First-principles data

hexagonal elpasolite AlNaCs₂F₆ by hybrid DFT (HSE06) => theoretical minimum vertical gap between the valence and conduction bands 9.23 eV
HgTl₂Te₄ in No. 82 by hybrid DFT (HSE06) => theoretical minimum vertical gap between the valence and conduction bands 0.42 eV
MoCrSb₂O₆ in No. 146 by hybrid DFT (HSE06) => theoretical minimum vertical gap between the valence and conduction bands 2.30 eV
Tl7CuF9 in C2/m by DFT (r2SCAN) => theoretical minimum vertical gap between the valence and conduction bands 1.36 eV
In₄RbI₅ in No. 123 by hybrid DFT (HSE06) => theoretical minimum vertical gap between the valence and conduction bands 2.10 eV
W₂HfO₈ in No. 15 by r²SCANh => theoretical minimum vertical gap between the valence and conduction bands 4.87 eV, bandgap calculated with spin–orbit coupling (SOC) 4.81 eV, density ρ 8.00 g/cm3, energy relative to competing phases 31 meV/atom
GaReGe in No. 129 by DFT (r2SCAN) => theoretical minimum vertical gap between the valence and conduction bands 0.71 eV
Na₅C₃N₅ in No. 107 by hybrid DFT (HSE06) => theoretical minimum vertical gap between the valence and conduction bands 4.87 eV
LuPbO₂Cl in No. 11 by hybrid DFT (HSE06) => theoretical minimum vertical gap between the valence and conduction bands 4.32 eV
HfRb₂O₃ in No. 63 by hybrid DFT (HSE06) => theoretical minimum vertical gap between the valence and conduction bands 5.19 eV
Mg₂NaPBr₂ in No. 164 by hybrid DFT (HSE06) => theoretical minimum vertical gap between the valence and conduction bands 3.38 eV
Na₃Ta₃O₁₂B₂ in No. 189 by DFT (r2SCAN) => theoretical minimum vertical gap between the valence and conduction bands 3.23 eV
VClF in No. 51 by r²SCAN+U => theoretical minimum vertical gap between the valence and conduction bands 2.39 eV
IrScS₃ in No. 148 by DFT (r2SCAN) => theoretical minimum vertical gap between the valence and conduction bands 1.04 eV
BiAgO₂ in No. 15 by hybrid DFT (HSE06) => theoretical minimum vertical gap between the valence and conduction bands 2.65 eV
FeEu₂H₆ in No. 225 by DFT (r2SCAN) => theoretical minimum vertical gap between the valence and conduction bands 0.14 eV
cubic PtK₂Br₆ in No. 225 by hybrid DFT (HSE06) => theoretical minimum vertical gap between the valence and conduction bands 2.01 eV
ThNa₃Cl₆F in No. 186 by r²SCAN+rVV10 => theoretical minimum vertical gap between the valence and conduction bands 4.24 eV
Rb2NiVCl6 in Fm-3m by r²SCAN+U => theoretical minimum vertical gap between the valence and conduction bands 2.38 eV
MnCa₂O₃Br in No. 63 by DFT-PBE => theoretical minimum vertical gap between the valence and conduction bands 1.95 eV
CsCl₅ in No. 139 by r²SCAN+rVV10 => theoretical minimum vertical gap between the valence and conduction bands 2.40 eV
Ti₂InCl₆ in No. 12 by r²SCAN+U+rVV10 => theoretical minimum vertical gap between the valence and conduction bands 0.61 eV
TaTl₃S₄ in No. 217 by HSEsol => theoretical minimum vertical gap between the valence and conduction bands 3.19 eV, density ρ 6.89 g/cm3, energy relative to competing phases -21 meV/atom [expt.: band gap = 2.6 eV]
pyrochlore AgSbO₃ by hybrid DFT (HSE06) => theoretical minimum vertical gap between the valence and conduction bands 2.17 eV [expt.: optical gap = 2.3 eV (at room temperature, by spectroscopic ellipsometry, on a polished pressed pellet)]